compound  system  functional  volume [Å³ per atom]  expt.
γ-lead tetragermanate  +1.2% [100] uniaxial strain  PET-MAD-S 1.6 (machine-learned potential)  12.8  unstrained PbGe4O9 (C2): volume = 12.59 Å³/atom (diffraction)